First-principles data

PET-OMat-S (machine-learned potential) predicts that tetragonal TaRhCo₂ in P4/mmm has an elastic constant C44 of 178.9 GPa, a Poisson's ratio (Hill average) of 0.264, a longitudinal speed of sound in a polycrystal of 5.715 km/s, a transverse speed of sound in a polycrystal of 3.238 km/s and an elastic Debye temperature of 456.0 K.
PET-OMat-S+D3(BJ) (machine-learned potential) gives Mg2STe in P3m1 an elastic constant C44 of 11.20 GPa, a Poisson's ratio (Hill average) of 0.371, a longitudinal speed of sound in a polycrystal of 4.403 km/s, a transverse speed of sound in a polycrystal of 1.992 km/s and an elastic Debye temperature of 222.5 K.
PET-OMAD-S (machine-learned potential) predicts that tetragonal YInN₂ in P4/mmm has an elastic constant C44 of 95.46 GPa.
rigid-ion Morse (force field) gives rhombohedral ZnSnO₃ in R32 an elastic constant C44 of 74.49 GPa, a Poisson's ratio (Hill average) of 0.296, a longitudinal speed of sound in a polycrystal of 6.139 km/s, a transverse speed of sound in a polycrystal of 3.305 km/s and an elastic Debye temperature of 491.9 K.
MACE-MPA-0 (machine-learned potential) predicts that rhombohedral HgMg₄S₃Se₂ in R3m has an elastic constant C44 of 12.62 GPa, a Poisson's ratio (Hill average) of 0.359, a longitudinal speed of sound in a polycrystal of 4.426 km/s, a transverse speed of sound in a polycrystal of 2.075 km/s and an elastic Debye temperature of 236.1 K.
PET-OMat-S (machine-learned potential) gives rhombohedral Ga₃Al₂P₃Sb₂ in R3m an elastic constant C44 of 30.37 GPa.
PET-OMat-S (machine-learned potential) gives tetragonal TiGaAl₂Sb₄ in P4̄m2 an elastic constant C44 of 14.91 GPa.
PET-OMat-S (machine-learned potential) gives AgAu2N in P4/mmm an elastic constant C44 of 5.35 GPa and a Poisson's ratio (Hill average) of 0.411.
PET-OMAD-S (machine-learned potential) predicts that tetragonal ordered TlBr₀.₅I₀.₅ in P4/mmm has an elastic constant C44 of 2.12 GPa.
PET-OMAD-S (machine-learned potential) predicts that Sc2CS in P3m1 has an elastic constant C44 of 14.10 GPa, a Poisson's ratio (Hill average) of 0.404, a longitudinal speed of sound in a polycrystal of 6.009 km/s, a transverse speed of sound in a polycrystal of 2.412 km/s and an elastic Debye temperature of 302.2 K.
PBEsol gives NaCl-type LaSe an elastic constant C44 of 15.81 GPa, a Poisson's ratio (Hill average) of 0.309, a longitudinal speed of sound in a polycrystal of 4.321 km/s, a transverse speed of sound in a polycrystal of 2.271 km/s and an elastic Debye temperature of 251.2 K. In the lab, LaSe (Fm-3m) shows a Debye temperature of 231 K (calorimetric, low-temperature specific heat).
PET-OMat-S (machine-learned potential) predicts that hexagonal CoCu in P6̄m2 has an elastic constant C44 of 48.67 GPa, a Poisson's ratio (Hill average) of 0.331, a longitudinal speed of sound in a polycrystal of 5.367 km/s, a transverse speed of sound in a polycrystal of 2.698 km/s and an elastic Debye temperature of 400.9 K.
PET-MAD-S 1.6 (machine-learned potential) gives trigonal TaV₂Si₃C₆ in P3m1 an elastic constant C44 of 92.95 GPa, a Poisson's ratio (Hill average) of 0.267, a longitudinal speed of sound in a polycrystal of 8.243 km/s, a transverse speed of sound in a polycrystal of 4.650 km/s and an elastic Debye temperature of 685.7 K.
SevenNet-0 (machine-learned potential) predicts that rhombohedral RuPtNi₂Al₄ in R3̄m has an elastic constant C44 of 27.82 GPa, a Poisson's ratio (Hill average) of 0.415, a longitudinal speed of sound in a polycrystal of 5.174 km/s, a transverse speed of sound in a polycrystal of 1.970 km/s and an elastic Debye temperature of 282.3 K.
SevenNet-0 (machine-learned potential) predicts that W8CoPtSi2 in P422 has an elastic constant C44 of 65.80 GPa.
PBE gives Rh an elastic constant C44 of 185.3 GPa. As measured, Rh (Fm-3m) has a C44 of 184 GPa (fcc, 300 K).
MACE-MPA-0 (machine-learned potential) gives Cd5MgS3Se3 in P3m1 an elastic constant C44 of 12.29 GPa, a Poisson's ratio (Hill average) of 0.358, a longitudinal speed of sound in a polycrystal of 3.735 km/s, a transverse speed of sound in a polycrystal of 1.759 km/s and an elastic Debye temperature of 194.7 K.
SevenNet-l3i5 (machine-learned potential) predicts that tetragonal Ba₂PbSnO₆ in P4/mmm has an elastic constant C44 of 67.29 GPa, a Poisson's ratio (Hill average) of 0.247, a longitudinal speed of sound in a polycrystal of 5.418 km/s, a transverse speed of sound in a polycrystal of 3.139 km/s and an elastic Debye temperature of 414.6 K.
PET-MAD-S 1.6 (machine-learned potential) gives trigonal ordered In₀.₃₇₅Al₀.₆₂₅Sb in P3m1 an elastic constant C44 of 19.59 GPa, a Poisson's ratio (Hill average) of 0.283, a Vickers hardness (empirical estimate) of 3.705 GPa, a longitudinal speed of sound in a polycrystal of 4.112 km/s, a transverse speed of sound in a polycrystal of 2.262 km/s and an elastic Debye temperature of 237.8 K.
PBE gives tetragonal PbSrGe₂O₆ in P4/mmm (fixed BaSrGe₂O₆ cell) an elastic constant C44 of 126.0 GPa.
PET-OMat-S (machine-learned potential) gives tetragonal KIn₂CAs in P4mm an elastic constant C44 of 4.40 GPa and a Poisson's ratio (Hill average) of 0.373.
PET-OMAD-S (machine-learned potential) predicts that hexagonal ZrMoN₂ in P6̄m2 has an elastic constant C44 of 58.79 GPa, a Poisson's ratio (Hill average) of 0.358, a longitudinal speed of sound in a polycrystal of 6.814 km/s, a transverse speed of sound in a polycrystal of 3.205 km/s and an elastic Debye temperature of 462.2 K.
GFN1-xTB (tight binding) predicts that rhombohedral Ga₅AlAs₆ in R3 has an elastic constant C44 of 23.07 GPa.
MACE-MPA-0 (machine-learned potential) gives tetragonal RuCoPt₂Si₈ in P4mm an elastic constant C44 of 15.13 GPa.